NdAlGe (I4₁md) / optB88-vdW / lattice constant a: 4.270 Å / lattice constant c: 14.712 Å; vs experiment: a = 4.236, c = 14.657 Å (LaPtSi-type tetragonal, 300 K, powder XRD)
CuCd(SeO₃)₂ (P2₁/c) / optB86b-vdW / lattice constant a: 7.577 Å / lattice constant b: 10.440 Å / lattice constant c: 7.210 Å / cell angle β: 93.74 degrees
lithium trihydrogen selenite (Pc) / r2SCAN0 / lattice constant a: 5.419 Å / lattice constant b: 7.925 Å / lattice constant c: 7.089 Å / cell angle β: 122.97 degrees
chalcopyrite magnesium silicon phosphide / AM05 / lattice constant a: 5.736 Å / lattice constant c: 10.111 Å; vs experiment: a = 5.72, c = 10.11 Å
Ca3ZrSi2O9 (P21/c) / HSE06 hybrid DFT / lattice constant a: 7.377 Å / lattice constant b: 10.204 Å / lattice constant c: 10.437 Å / cell angle β: 91.17 degrees
zinc-blende ZnS (F-43m) / HSE06+D3 / lattice constant a: 5.359 Å; vs experiment: a = 5.405 Å (zincblende)
LaB4 (P4/mbm) / optB88-vdW / lattice constant a: 7.317 Å / lattice constant c: 4.189 Å; vs experiment: a = 7.3, c = 4.17 Å (ThB4 type)
Ti₂InC MAX phase / PBE+D3 / lattice constant a: 3.107 Å / lattice constant c: 14.010 Å; vs experiment: a = 3.133, c = 14.1 Å (211 MAX phase, hexagonal, powder, 300 K, synchrotron XRD)
Th3Si2 (P4/mbm) / r2SCAN0 / lattice constant a: 7.887 Å / lattice constant c: 4.139 Å; vs experiment: a = 7.841, c = 4.166 Å (tetragonal)
orthorhombic lanthanum scandate (Pnma) / rVV10 / lattice constant a: 5.851 Å / lattice constant b: 8.161 Å / lattice constant c: 5.723 Å; vs experiment: a = 5.794, b = 8.095, c = 5.678 Å (295 K, on the paper's own axes)
Rh₂VSn (I4/mmm) / HSE06 hybrid DFT / lattice constant a: 4.188 Å / lattice constant c: 6.945 Å; vs experiment: a = 4.062, c = 7.291 Å (tetragonally distorted Heusler)
orpiment (arsenic trisulfide) (P2₁/c) / RPBE / lattice constant a: 5.069 Å / lattice constant b: 13.626 Å / lattice constant c: 12.435 Å / cell angle β: 114.06 degrees; vs experiment: a = 4.22, b = 9.57, c = 11.46 Å (monoclinic layered orpiment, powder XRD, on the paper's own axes)
TiNiSb (F4̄3m) / r2SCAN+D3 / lattice constant a: 5.876 Å; vs experiment: a = 5.878 Å (diffraction)
terbium manganite (Pnma) / r2SCAN+U / lattice constant a: 5.845 Å / lattice constant b: 7.403 Å / lattice constant c: 5.287 Å; vs experiment: a = 5.831, b = 7.403, c = 5.297 Å (diffraction, on the paper's own axes)
CdSc₂S₄ (Fd3̄m) / revPBE / lattice constant a: 10.909 Å; vs experiment: a = 10.733 Å (spinel)
NaBa₂Cu₃S₅ (C2/m) / r2SCAN meta-GGA / lattice constant a: 16.525 Å / lattice constant b: 5.517 Å / lattice constant c: 10.392 Å
hcp technetium / r2SCANh / lattice constant a: 2.726 Å / lattice constant c: 4.363 Å; vs experiment: a = 2.741, c = 4.398 Å (hcp, 298 K)
alpha-quartz-type GaAsO4 (P3121) / B3LYP / lattice constant a: 5.153 Å / lattice constant c: 11.594 Å; vs experiment: a = 4.993, c = 11.366 Å (293 K, diffraction)
Hg₃AsS₄Cl (P6₃mc) / vdW-DF3-opt2 / lattice constant a: 7.523 Å / lattice constant c: 8.895 Å; vs experiment: a = 7.451, c = 9.003 Å (hexagonal)
indium(I) bromide (Cmcm) / BLYP (remark: it relaxed far from the starting structure) / lattice constant a: 4.855 Å / lattice constant b: 23.321 Å / lattice constant c: 4.857 Å; vs experiment: a = 4.46, b = 12.39, c = 4.73 Å (diffraction, on the paper's own axes)
antiperovskite MgNi₃C / r2SCAN+rVV10 / lattice constant a: 3.774 Å; vs experiment: a = 3.812 Å (cubic anti-perovskite)
D024 TiPd₃ / r2SCAN meta-GGA / lattice constant a: 5.520 Å / lattice constant c: 9.020 Å; vs experiment: a = 5.48 Å (hexagonal)
M-type hexaferrite BaFe₁₂O₁₉ / DFT (PBEsol) / lattice constant a: 5.606 Å / lattice constant c: 22.159 Å; vs experiment: a = 5.888, c = 23.22 Å (magnetoplumbite)
delta-YH2 (Fm-3m) / BEEF-vdW / lattice constant a: 5.216 Å; vs experiment: a = 5.205 Å
Cu₂MgSiS₄ (Pmn2₁) / r2SCANh / lattice constant a: 7.545 Å / lattice constant b: 6.414 Å / lattice constant c: 6.171 Å; vs experiment: a = 7.563, b = 6.448, c = 6.179 Å (single crystal, single-crystal X-ray diffraction, on the paper's own axes)
CuSCN (Pbca) / optB86b-vdW / lattice constant a: 6.575 Å / lattice constant b: 11.014 Å / lattice constant c: 7.125 Å; vs experiment: a = 6.662, b = 10.994, c = 7.224 Å (diffraction, on the paper's own axes)
rocksalt silver chloride / DFT (PBE) / lattice constant a: 5.612 Å; vs experiment: a = 5.549 Å (chlorargyrite)
C40 NbSi2 (P6222) / AM05 / lattice constant a: 4.755 Å / lattice constant c: 6.567 Å; vs experiment: a = 4.79, c = 6.58 Å (C40)
triclinic copper tungstate / revPBE+D3 / lattice constant a: 4.726 Å / lattice constant b: 4.903 Å / lattice constant c: 5.925 Å / cell angle α: 87.82 degrees / cell angle β: 82.17 degrees / cell angle γ: 87.04 degrees; vs experiment: a = 4.71, b = 5.845, c = 4.888 Å (on the paper's own axes)
monoclinic Sr₂CaWO₆ / vdW-DF-cx / lattice constant a: 5.741 Å / lattice constant b: 5.864 Å / lattice constant c: 9.998 Å / cell angle β: 125.22 degrees; vs experiment: a = 5.77, b = 5.854 Å (powder X-ray diffraction, on the paper's own axes)
spinel MnV₂O₄ / r2SCAN+D3 (remark: D3 may have made this false) / lattice constant a: 8.438 Å; vs experiment: a = 8.518 Å (cubic spinel, 298 K)
Ta3N5 (Cmcm) / r2SCAN meta-GGA / lattice constant a: 3.874 Å / lattice constant b: 10.263 Å / lattice constant c: 10.297 Å; vs experiment: a = 3.893, b = 10.264, c = 10.264 Å (diffraction, on the paper's own axes)